DFT results

revTPSS gives a neutral In monovacancy (site 5 of 5) in As3 In5 P2 [Cm] (30-atom cell, chemical potentials of the pure elements) (remark: doubtful: it includes the strain energy of another functional's geometry) a formation energy E_f of 3.27 eV.
PET-OMAD-S (machine-learned potential) predicts that CuGa2PSeS [C2221] has a V/N of 19.9 Å^3/atom.
DFT-LDA gives a vanadium-for-Nb substitution in C1 Nb1 Ta1 [P3m1] (doped with 16.7% vanadium) a N(E) within ~0.4 eV of EF of 0.434 states/eV per atom.
DFT (PBEsol) predicts that a neutral Te monovacancy (site 7 of 7) in Cd1 Hg6 Te7 [Cm] (42-atom cell, chemical potentials of the pure elements) has a formation energy E_f of 1.62 eV.
MACE-MPA-0 (machine-learned potential) gives a neutral P vacancy in Ba2HgPSb [P-1] (30-atom cell, from the pure elements) a formation energy E_f of 1.21 eV.
HSEsol predicts that the (100) surface of ScCuSSe [C2/m] (12.4 Å film) has an ionization potential (IP) of 5.26 eV.
r2SCAN meta-GGA gives a (100)-oriented surface of Au3 Pd8 [C2/m] (8.5 Å thick film) a work function φ of 4.99 eV.
HSEsol predicts that the (101) surface of HfV2Ga4 [I4/mmm] (4.0 Å film) has a theoretical bandgap of 0.00 eV. Experiment gives bulk HfV2Ga4 (I4/mmm) a band gap of 0 eV (a metal, no gap).
DFT (PBEsol) predicts that SrRuTeO6 [P312] has a largest on-site spin moment of 1.232 Bohr magnetons.
r2SCAN meta-GGA predicts that a neutral Hf vacancy (site 1 of 4) in Hf7C3 [R-3m] (30-atom cell, Hf-rich) has a formation energy E_f of 3.17 eV.
r2SCAN+D3(BJ) predicts that a neutral P monovacancy (site 1 of 5) in As2 Ga6 In1 P5 [R3m] (supercell of 42 atoms) (remark: doubtful: the moment doesn't fit the electron count, so bands are partly filled on this k-mesh) has a total spin moment ms of the cell of 0.875 Bohr magnetons and a largest on-site spin moment of 0.096 Bohr magnetons.
r2SCAN meta-GGA predicts that a (10-11)-oriented surface of Ni2 Pd1 Sn4 [R-3m] (10.6 Å thick film) has a mean nearest-neighbour (NN) spacing of 2.602 Å, a distance between the top and bottom atomic planes of the slab of 9.183 Å and a minimum atomic pair distance r_min of 2.551 Å.
SCAN+rVV10 gives a Zr-for-La substitution (6-fold site) in Al2 La3 [P4/mbm] (1-in-18 replacement) a N(E) within ~0.4 eV of EF of 1.118 states/eV per atom.
DFT (PBEsol) gives the (010) surface of In3GaNAs3 [Cm] (6.0 Å film) an ionization potential (IP) of 5.05 eV.
HSE06 hybrid DFT gives Ba1 Ir1 O2 [Cmcm] a N(E) within ~0.4 eV of EF of 0.273 states/eV per atom.
rSCAN gives Ag9 Ga2 Sn1 [P4/mmm] (remark: doubtful) a N(E) within ~0.4 eV of EF of 0.326 states/eV per atom.
r2SCAN meta-GGA gives a Ta-for-Sc substitution (next to 4 Ag, 3 Ga and 1 Zn) in Ag2 Ga1 Sc4 Zn1 [R-3m] (1-in-16 replacement) a N(E) within ~0.4 eV of EF of 0.771 states/eV per atom.
HSE06 hybrid DFT predicts that a (101)-oriented surface of Br6 Se1 Tl2 [I4/m] (11.8 Å thick film) has a conduction band minimum below the vacuum level of 4.35 eV.
DFT (PBEsol) predicts that La6 Rh1 Sb2 [P31m] has a lattice parameter a of 8.624 Å and a lattice constant c of 4.107 Å.
v2-sregTM predicts that Ge1 Mg1 Pd1 Pt1 [F-43m] has a N(E) within ~0.4 eV of EF of 0.448 states/eV per atom.
HSE06 hybrid DFT gives the (11-20) surface of SrMgZn [P-6m2] (4.8 Å film) (remark: doubtful) a N(E) within ~0.2 eV of EF of 0.757 states/eV per atom.
PET-OMat-S (machine-learned potential) predicts that Ga1 Mn1 Sn1 [I4/mmm] has a bulk modulus B of 58 GPa.
DFT-LDA predicts that a (100)-oriented surface of Ag2 La1 Sn2 [I4/mmm] (9.0 Å thick film) has a work function φ of 4.08 eV.
DFT (PBEsol) predicts that a neutral Ni monovacancy in Ni1 O6 Sr2 Ta1 [I4/m] (supercell of 40 atoms) has a N(E) within ~0.4 eV of EF of 0.220 states/eV per atom, a near-EF spin polarization of -11.76 %, a total spin moment ms of the cell of 0.416 Bohr magnetons and a largest on-site spin moment of 0.105 Bohr magnetons.